{"compound": "Lu2Sn2O7", "space_group": "Fd-3m", "method": "r2SCAN meta-GGA", "volume [Å³/atom]": 12.4}
{"compound": "NaAgGa2Te4", "space_group": "No. 82", "method": "WC", "remark": "without LO-TO splitting", "highest zone-center phonon [cm-1]": 205}
{"compound": "WPd2Ag", "space_group": "No. 123", "method": "DFT (PBEsol)", "elastic Debye temperature [K]": 325.2}
{"compound": "RbF2", "space_group": "No. 139", "method": "MS-PBEl", "volume [Å³/atom]": 21.5}
{"compound": "8H-silicon carbide", "system": "ε = +3% along [1-100], all other strain components zero", "method": "DFT (PBEsol)", "remark": "without LO-TO splitting", "highest zone-center phonon [cm-1]": 924, "experiment": "unstrained SiC (3C (zinc blende), F-43m): highest zone-centre phonon = 797.5 cm⁻¹ (292 K, FTIR reflectance)"}
{"compound": "Ti2InZn", "space_group": "P4/mmm", "method": "PET-OMat-S (machine-learned potential)", "remark": "without LO-TO splitting", "highest zone-center phonon [cm-1]": 233}
{"compound": "In3Al2SbSe6", "space_group": "C2/m", "method": "r2SCAN meta-GGA", "formation energy [eV/atom]": -0.55}
{"compound": "copper(II) oxide", "space_group": "No. 131", "method": "r2SCAN meta-GGA", "lowest optical phonon at the zone centre (negative if imaginary) [cm⁻¹]": 177.2}
{"compound": "Sn2Ge2S3Se", "space_group": "No. 8", "system": "-1% (001) biaxial strain", "method": "DFT (PBEsol)", "remark": "doubtful", "longest distance from Ge to its first shell of neighbours [Å]": 3.103}
{"compound": "titanium(IV) sulfide", "space_group": "No. 136", "method": "SCAN", "calculated band gap [eV]": 0.00, "experiment": "TiS2 (P-3m1): band gap = 0.3 eV (give or take 0.1, an indirect gap, at an unstated temperature, by angle-resolved photoemission, on a nearly stoichiometric sample)"}
{"compound": "PdSn", "space_group": "P63/mmc", "method": "DFT (PBEsol)", "formation energy [eV/atom]": -0.55}
{"compound": "AlGaO2Cl2", "space_group": "Pmm2", "method": "rVV10", "remark": "without LO-TO splitting", "highest zone-center phonon [cm-1]": 738}
{"compound": "CdHgTe2", "space_group": "No. 115", "system": "pressurized to 8 GPa", "method": "HSE06 hybrid DFT", "calculated band gap [eV]": 1.07}
{"compound": "GaAl3BP5", "space_group": "No. 160", "system": "(0001)-plane biaxial strain: +2%, cell clamped out of plane", "method": "r2SCAN meta-GGA", "lowest optical phonon at the zone centre (negative if imaginary) [cm⁻¹]": 71.44}
{"compound": "ScTiZr6Cu4", "space_group": "No. 107", "system": "(001)-plane biaxial strain: +2.4%, cell clamped out of plane", "method": "SevenNet-l3i5 (machine-learned potential)", "energy relative to the unstrained cell [meV/atom]": 13.39, "mean in-plane stress, positive in tension [GPa]": 4.521}
{"compound": "ScCu2GaO4", "space_group": "P-3m1", "method": "r2SCAN meta-GGA", "remark": "without LO-TO splitting", "highest zone-center phonon [cm-1]": 756}
{"compound": "NbSi5C4Ge2", "space_group": "No. 156", "method": "DFT (PBEsol)", "formation energy [eV/atom]": 0.18}
{"compound": "AgHg2TlSe2S2", "space_group": "No. 8", "method": "HISS", "volume [Å³/atom]": 27.0}
{"compound": "NbWIr2", "space_group": "No. 47", "method": "r2SCAN meta-GGA", "volume [Å³/atom]": 15.3}
{"compound": "HfTa2V3C3", "space_group": "No. 156", "method": "DFT (PBEsol)", "formation energy [eV/atom]": -0.52}
{"compound": "BaSrCdBr6", "space_group": "No. 44", "method": "vdW-DF2", "remark": "without LO-TO splitting", "highest zone-center phonon [cm-1]": 142}
{"compound": "La5LuIn2N2", "space_group": "No. 139", "method": "HSE06 hybrid DFT", "bulk modulus [GPa]": 74}
{"compound": "Cd4ZnSTe4", "space_group": "No. 160", "method": "PET-MAD-S 1.6+D3(BJ) (machine-learned potential)", "volume [Å³/atom]": 31.1}
{"compound": "FeCo2Al4", "space_group": "No. 139", "method": "DFT (PBEsol)", "bulk modulus [GPa]": 161}
{"compound": "WTi3Si3Ge", "space_group": "Pm", "method": "PET-OMat-S (machine-learned potential)", "shear modulus (Hill average) [GPa]": 54.70, "Young's modulus (Hill average) [GPa]": 146.0, "Poisson's ratio (Hill average)": 0.334, "longitudinal speed of sound in a polycrystal [km/s]": 5.768, "transverse speed of sound in a polycrystal [km/s]": 2.878, "elastic Debye temperature [K]": 387.9}
{"compound": "Ga2Al2BP5", "space_group": "No. 160", "method": "PET-OMAD-S (machine-learned potential)", "shear modulus (Hill average) [GPa]": 48.18, "Young's modulus (Hill average) [GPa]": 122.5, "elastic constant C11 [GPa]": 154.0, "elastic constant C12 [GPa]": 57.07, "elastic constant C13 [GPa]": 47.85, "elastic constant C33 [GPa]": 191.6}
{"compound": "CsLuSe2", "space_group": "P63/mmc", "system": "on the lattice of CsLuS2", "method": "DFT (PBEsol)", "lowest optical phonon at the zone centre (negative if imaginary) [cm⁻¹]": 40.19, "mean electronic relative permittivity": 6.625, "long-wavelength refractive index (mean over directions)": 2.574, "birefringence (extraordinary less ordinary index)": -0.180}
{"compound": "SrRhGe3", "space_group": "No. 107", "system": "pressurized to 10 GPa", "method": "SevenNet-0 (machine-learned potential)", "volume [Å³/atom]": 18.6}
{"compound": "MgSc2GeO6", "space_group": "No. 164", "method": "SevenNet-l3i5 (machine-learned potential)", "volume [Å³/atom]": 12.7}
{"compound": "Ag5Sn", "space_group": "No. 155", "method": "HSE06 hybrid DFT", "lowest optical phonon at the zone centre (negative if imaginary) [cm⁻¹]": 64.84}
{"compound": "Ca2Rh3Ni", "space_group": "No. 166", "system": "-2% [1-100] uniaxial strain", "method": "r2SCAN meta-GGA", "volume [Å³/atom]": 16.8}
{"compound": "V2Pd", "space_group": "No. 129", "method": "r2SCAN meta-GGA", "density of states within about 0.2 eV of the Fermi level [states/eV per atom]": 0.862, "Drude plasma energy (mean over directions) [eV]": 4.598, "Drude plasma energy (in the basal plane) [eV]": 5.272, "Drude plasma energy (along c) [eV]": 2.800, "resistivity times mean free path, ρλ (mean over directions) [10⁻¹⁶ Ω m²]": 9.070, "resistivity times mean free path, ρλ (in the basal plane) [10⁻¹⁶ Ω m²]": 6.955}